First-principles data

At the GW (G0W0 from PBE) level, LaOI in P4/nmm shows a calculated band gap of 5.4 eV. Experimentally, it has an optical gap of 4.82 eV (powder, diffuse reflectance edge).

According to HSE06@PBE, ZnCdGaAl3O8 in R3m (+0.75% biaxial strain in the (0001) plane) has a calculated band gap of 4.5 eV.

At the GW (G0W0 from PBE) level, Ga4TeSeS2 in #156 shows a calculated band gap of 1.3 eV.

According to GW (G0W0 from LDA), cubic potassium niobate (+2% biaxial strain in the (001) plane) has a calculated band gap of 2.4 eV.

According to HSE06@PBE, Ag5PS4I2 in #38 (+1% biaxial strain in the (001) plane) has a calculated band gap of 2.0 eV.

According to HSE06@PBE, t-hafnium oxide (+1.5% biaxial strain in the (001) plane) has a calculated band gap of 6.3 eV. In experiments on unstrained HfO2 (phase not stated), the band gap is 5.8 eV (approximate value).

According to PBE, CoPdCu in P-3m1 (+1.5% biaxial strain in the (0001) plane) has a calculated band gap of 0.0 eV.

At the PBEsol level, Ba2HfZrO6 in #225 (+1% biaxial strain in the (001) plane) shows a calculated band gap of 3.2 eV.

At the SCAN level, Al5P2As2Sb in #119 shows a calculated band gap of 1.2 eV.

According to PBEsol, TaW2 in #139 (on the lattice of TaNi2) has a calculated band gap of 0.0 eV.

At the LDA level, LiCuCl2 in R-3m (at 9 GPa) shows a calculated band gap of 2.4 eV.

At the HSEsol level, BiScAl2O6 in #146 shows a calculated band gap of 4.1 eV.

At the r2SCAN level, TiW2NbO8 in #47 (+3% uniaxial strain along [010], other dimensions held) shows a calculated band gap of 0.0 eV.

According to HSE06, PbZnS2 in #187 has a calculated band gap of 0.8 eV.

At the GW (G0W0 from PBE) level, wurtzite magnesium oxide shows a calculated band gap of 5.8 eV. Measurements on MgO (rocksalt, Fm-3m) find a band gap of 7.5 eV (direct).

At the LDA level, ordered W0.5Mo0.5O3 in #11 (+1.5% biaxial strain in the (001) plane) shows a calculated band gap of 1.2 eV.

According to mBJ, 4H diamond (carbon) has a calculated band gap of 5.3 eV. When C (diamond, Fd-3m) is measured, the band gap is 5.5 eV (300 K).

At the PBE0+D3(BJ)-ATM level, Ga2AlAs2Sb in #156 (+1% uniaxial strain along [11-20]) shows a calculated band gap of 1.2 eV.

At the GW (G0W0 from PBEsol) level, ordered Hf0.5Zr0.5O2 in #115 (+2.25% shear strain between [110] and [001]) shows a calculated band gap of 6.0 eV.

According to PBEsol, RbYOSe in #25 has a calculated band gap of 0.8 eV.

According to PBE+D3(BJ), rock-salt cadmium selenide (started as rocksalt) has a calculated band gap of 0.0 eV. Experimentally, CdSe (phase not stated) has a band gap of 1.7 eV (bulk macrocrystals).

At the WC level, KLaTi2O6 in P4/mmm (+3.6% shear strain between [100] and [001]) shows a calculated band gap of 1.8 eV.

According to PBEsol, HfSnSi2O8 in I-4m2 (-1% biaxial strain in the (001) plane) has a calculated band gap of 3.0 eV.

According to PBE, ordered Cd0.5Zn0.5S in #186 (P3m1 order with 50% unlike pairs) has a calculated band gap of 1.3 eV.